Simulation summary

| Formula | Symmetry | System | Theory | Volume [Å³ per atom] | measured |
|---|---|---|---|---|---|
| triclinic BaSiO3 | P-1 | - | r2SCAN meta-GGA | 16 | - |
| Nb8Ga | Fmmm | - | r2SCAN meta-GGA | 18 | - |
| tetragonal AcGe2 (actinium germanide) | I41/amd | - | r2SCAN meta-GGA | 26 | - |
| hexagonal intermetallic ZrRu2 | P63/mmc | - | r2SCAN meta-GGA | 16 | volume = 16.23 Å³/atom (diffraction) |
| monoclinic Bi5Zr2O12 (bismuth zirconium oxide) | C2/m | - | r2SCAN+rVV10 | 15 | - |
| triclinic Li2Zn2Mo3O12 (lithium zinc molybdenum oxide) | P-1 | - | r2SCAN+U | 14 | - |
| Pb2O(CO3) | P212121 | - | r2SCAN+rVV10 | 15 | volume = 15.43 Å³/atom (diffraction) |
| monoclinic intermetallic LiMgAg3 | P21/m | - | r2SCAN meta-GGA | 17 | - |
| trigonal Ru16C (ruthenium carbide) | P-3m1 | treated as non-magnetic | r2SCAN meta-GGA | 13 | - |
| hexagonal ZrMn6Ge6 (zirconium manganese germanide) | P6/mmm | - | r2SCAN meta-GGA | 14 | volume = 14.27 Å³/atom (diffraction) |
| rhombohedral HgZnO2 (mercury zinc oxide) | R-3m | - | r2SCAN meta-GGA | 13 | - |
| monoclinic ZnTiNb2O8 (zinc titanium niobium oxide) | P2 | - | HSE06 hybrid DFT | 11 | - |
| orthorhombic intermetallic Dy3Co2In2 | Cmmm | - | r2SCAN meta-GGA | 22 | - |
| Ti2ZnN MAX phase | - | - | DFT-LDA | 12 | - |
| Rh4SnSb3 | Pm | - | r2SCAN meta-GGA | 19 | - |
| rhombohedral Hf5Ga2C3 (hafnium gallium carbide) | R-3m | - | r2SCAN meta-GGA | 15 | - |
| cubic intermetallic Hf6Pd7Ga16 | Fm-3m | - | r2SCAN meta-GGA | 16 | - |
| cubic ZrB6 (zirconium boride) | Pm-3m | - | r2SCAN meta-GGA | 10 | - |
| Ti4AlGe7 | I-4m2 | - | r2SCAN+rVV10 | 16 | - |
| tetragonal ZnAl2S4 (zinc aluminum sulfide) | I-4 | - | r2SCAN meta-GGA | 21 | ZnAl2S4 (Fd-3m): volume = 17.88 Å³/atom (diffraction) |
| tetragonal Cd2GeSe4 | I-4 | - | r2SCAN+rVV10 | 26 | - |
| rhombohedral intermetallic Fe8Ir | R-3 | - | r2SCAN meta-GGA | 12 | - |
| triclinic MnSn8Ge15O48 | P1 | - | r2SCAN meta-GGA | 13 | - |
| trigonal Sr5Ta4O15 (strontium tantalum oxide) | P-3m1 | - | r2SCAN+rVV10 | 13 | - |